According to LDA, CsK3AuCl3 (Pm-3m) has a B_0 of 20 GPa.
At the PBEsol level, YHf2B6 (#191) shows a B_0 of 230 GPa.
At the LDA (VWN) level, YZr3 (#25) (remark: doubtful: the average over energy may be far from the value at the Fermi level itself, and can even change the other way) shows a N(E) within ~0.2 eV of E_F of 0.988 states/eV per atom and an average v_F of 2.501 10⁵ m/s.
According to optB88-vdW, Mn5Fe3 (#155) (remark: doubtful: it includes the strain energy of another functional's geometry) has an enthalpy of formation of 0.29 eV per atom.
At the HISS level, TaIr (Pnma) (remark: doubtful: it includes the strain energy of another functional's geometry) shows a relative energy vs. the P4/mmm polymorph of -28.91 meV/atom.
At the PET-OMat-S (machine-learned potential) level, Rb3KI4 (#65) shows a B_0 of 10 GPa.
At the PET-OMAD-S (machine-learned potential) level, ZnPbO3 (#155) shows an average lattice thermal conductivity at room temperature of 2.991 W/mK, a 300 K lattice thermal conductivity (LTC) transverse to the c axis of 2.975 W/mK, a c-axis κ_lat at room temperature of 3.023 W/mK and a mean κ_lat of the monoisotopic crystal at room temperature of 2.998 W/mK.
At the WC level, TaWMo2P4 (#38) (remark: doubtful: it includes the strain energy of another functional's geometry) shows an enthalpy of formation of -0.74 eV per atom.
At the r2SCAN level, BaPtInSn2 (#44) (-0.8% (001) biaxial strain) shows a volume of 26.9 Å^3/atom.
According to HSE12s, Sr2RuAlO6 (#225) (+1.5% (001) biaxial strain) (remark: not the ground state) has a lowest ω_opt(Γ) (< 0 if imaginary) of 30.09 1/cm.
Experimentally, LuCo3B2 (P6/mmm) has a volume of 10.77 Å³/atom (diffraction). According to LDA, LuCo3B2 (#191) has a volume of 10.0 Å^3/atom.
According to MACE-MPA-0 (machine-learned potential), LaGaOS2 (#57) has an enthalpy of formation of -1.96 eV per atom.
According to PET-OMat-S+D3(BJ) (machine-learned potential), LiCdSb (P63mc) has an enthalpy of formation of -0.32 eV per atom.
According to HSE06, TaZr2CN2 (#44) has a calculated electronic band gap of 0.00 eV.
At the HSE06 level, Sc2YAlN4 (#156) shows a calculated electronic band gap of 2.83 eV.
At the r2SCAN level, ZnRhF6 (#148) (+2.4% (0001) biaxial strain) shows a volume of 12.6 Å^3/atom.
According to LC-ωPBE, glaserite-type Cs3NaMo2O8 has a Hill shear modulus of 10.23 GPa, an isotropic Young's modulus in the Voigt–Reuss–Hill (VRH) scheme of 26.78 GPa, a single-crystal elastic constant C11 of 39.94 GPa, a single-crystal elastic constant C12 of 20.77 GPa, a single-crystal elastic constant C13 of 6.66 GPa and a single-crystal elastic constant C33 of 62.34 GPa.
According to r2SCAN, Al3GaS4Te2 (#8) (remark: doubtful: two programs disagree under PBEsol) has a volume of 25.8 Å^3/atom.
According to r2SCAN, HfTeH2 (#160) has an electron effective mass of 0.29 mₑ.
At the PBEsol level, KSrBiBr6 (#149) shows a Hill shear modulus of 3.94 GPa, an isotropic Young's modulus in the Voigt–Reuss–Hill (VRH) scheme of 10.55 GPa, a single-crystal elastic constant C11 of 22.04 GPa, a single-crystal elastic constant C12 of 13.69 GPa and a single-crystal elastic constant C13 of 7.65 GPa.
At the optB88-vdW level, SnSiO4 (#82) shows a volume of 17.3 Å^3/atom.
According to HSE06, YMoN3 (#11) has an enthalpy of formation of -0.95 eV per atom.
According to BEEF-vdW, Sc6AlSn (#123) has a volume of 22.2 Å^3/atom.
According to PBEsol, FrKBr2 (#166) has a static relative permittivity of 5.9.